{"formula": "cotunnite-type SrH2", "sg": "Pnma", "xc": "r²SCAN", "mean atomic volume [Å3/atom]": 15, "expt.": "volume = 14.93 Å³/atom (293 K, diffraction)"}
{"formula": "O6RbTe2Y", "sg": "Pnma", "xc": "revTPSS", "lattice constant a [angstrom]": 13.729, "b-axis lattice constant [angstrom]": 6.069, "unit-cell edge length c [angstrom]": 8.925, "expt.": "a = 13.728, b = 6.041, c = 8.632 Å (298 K, diffraction, on the paper's own axes)"}
{"formula": "As2EuIn2", "sg": "P63/mmc", "xc": "HSE", "formation energy per atom [eV per atom]": -0.7}
{"formula": "XA-type CoFe2Si", "xc": "HSE", "lattice constant a [angstrom]": 5.718, "expt.": "a = 5.64 Å (polycrystal, 295 K, powder X-ray diffraction)"}
{"formula": "AsCNb2 MAX phase", "sg": "P63/mmc", "xc": "RPBE", "incompressibility [GPa]": 196, "expt.": "bulk modulus = 224 GPa (MAX phase)"}
{"formula": "half-Heusler ZrNiSn", "sg": "F-43m", "xc": "r²SCAN", "lattice constant a [angstrom]": 6.114, "expt.": "a = 6.113 Å (high-resolution synchrotron powder diffraction)"}
{"formula": "CrO3Sm", "sg": "Pnma", "xc": "vdW-DF2", "longitudinal elastic wave velocity [km/s]": 6.42, "shear sound velocity [km/s]": 3.53, "Debye temp. [K]": 509}
{"formula": "half-Heusler PtSnTi", "xc": "revPBE", "mean atomic volume [Å3/atom]": 20, "expt.": "volume = 19.48 Å³/atom (diffraction)"}
{"formula": "Cl2MoO", "sg": "C2/m", "xc": "r²SCAN+U+rVV10", "remark": "in its own antiferromagnetic order", "net magnetic moment μ [μB/atom]": 0.0}
{"formula": "GdVO4", "sg": "I41/amd", "xc": "revPBE", "remark": "in its own antiferromagnetic order", "net magnetic moment μ [μB/atom]": 0.0}
{"formula": "ClOV", "sg": "Pmmn", "xc": "GGA-PBE", "mean atomic volume [Å3/atom]": 19, "expt.": "volume = 16.44 Å³/atom (diffraction)"}
{"formula": "Cl4Cs2Cu", "sg": "Pnma", "xc": "vdW-DF-cx", "incompressibility [GPa]": 13, "expt.": "bulk modulus = 15 GPa"}
{"formula": "BaSn2S5", "sg": "Pccn", "xc": "HSE", "computed minimum direct band gap [eV]": 2.71}
{"formula": "monoclinic NaNiO2", "xc": "revPBE+D3", "incompressibility [GPa]": 118, "expt.": "bulk modulus = 119.6 GPa (monoclinic Jahn-Teller distorted layered, 290 K, high-pressure neutron powder diffraction)"}
{"formula": "RhSi", "sg": "P21/c", "xc": "LDA", "computed electronic band gap [eV]": 0.0}
{"formula": "CsS2Sb", "sg": "P21/c", "xc": "optB88-vdW", "mean atomic volume [Å3/atom]": 33, "expt.": "volume = 32.64 Å³/atom (diffraction)"}
{"formula": "kesterite Cu2GeS4Zn", "sg": "I-4", "xc": "GGA-PBEsol", "formation energy per atom [eV per atom]": -0.5}
{"formula": "T′-phase CuNd2O4", "xc": "GGA-PBE", "remark": "4f moments left out", "net magnetic moment μ [μB/atom]": 0.0}
{"formula": "Ag2O4W", "sg": "Pnn2", "xc": "r²SCAN+D4", "formation energy per atom [eV per atom]": -1.4, "expt.": "Ag2O4W (phase not stated): formation enthalpy = -221.2 kcal/mol, or -1.37 eV/atom (298 K)"}
{"formula": "Al2NiY", "sg": "Cmcm", "xc": "r²SCAN+rVV10", "formation energy per atom [eV per atom]": -0.7}
{"formula": "X2 phase O5SiY2", "xc": "LDA", "lattice constant a [angstrom]": 14.306, "b-axis lattice constant [angstrom]": 6.607, "unit-cell edge length c [angstrom]": 10.235, "beta [deg]": 122.30, "expt.": "a = 14.406, b = 6.728, c = 10.421 Å (diffraction, on the paper's own axes)"}
{"formula": "chalcopyrite CuGaS2", "sg": "I-42d", "xc": "HSEsol", "elastic constant C33 [GPa]": 124, "elastic constant C44 [GPa]": 54.3, "elastic constant C66 [GPa]": 54.4}
{"formula": "pyrite-type RhSe2", "sg": "Pa-3", "xc": "HSEsol", "computed electronic band gap [eV]": 0.0, "expt.": "RhSe2 (IrSe2 structure, Pnma): optical gap = 0.6 eV (polycrystal, n-type)"}
{"formula": "Y-124 (Ba2Cu4O8Y)", "xc": "r²SCAN+D3, Reuss's bound, as under hydrostatic pressure", "incompressibility [GPa]": 118, "expt.": "bulk modulus = 118 GPa (powder, neutron diffraction)"}
{"formula": "NaYTe4O10", "sg": "P42/nbc", "xc": "revPBE", "formation energy per atom [eV per atom]": -1.4}
{"formula": "FO5PbSeV", "sg": "Pbca", "xc": "LDA", "mean atomic volume [Å3/atom]": 14, "expt.": "volume = 14.46 Å³/atom (293 K, diffraction)"}
{"formula": "CdTe", "case": "on the r2SCAN+rVV10 structure", "xc": "HSE06 with spin-orbit coupling", "computed minimum direct band gap [eV]": 1.27, "expt.": "band gap = 1.44 eV (β, 300 K)"}
{"formula": "tetragonal H2Mg", "xc": "r²SCAN0", "formation energy per atom [eV per atom]": -0.3, "expt.": "formation enthalpy = -74.5 kJ/mol (rutile type, 298 K)"}
{"formula": "Ti2CS", "sg": "P63/mmc", "xc": "r²SCAN+rVV10", "mean atomic volume [Å3/atom]": 12, "expt.": "volume = 12.49 Å³/atom (diffraction)"}
{"formula": "L10 AlTi", "xc": "SCAN", "m_spin(Ti) [Bohr magnetons]": 0.72}
{"formula": "O8Te3Zr", "sg": "Ia-3", "xc": "r²SCANh", "mean atomic volume [Å3/atom]": 15, "expt.": "volume = 15.06 Å³/atom (293 K, diffraction)"}
{"formula": "EuGe3Ir", "sg": "I4mm", "xc": "r²SCAN+rVV10", "mean atomic volume [Å3/atom]": 19}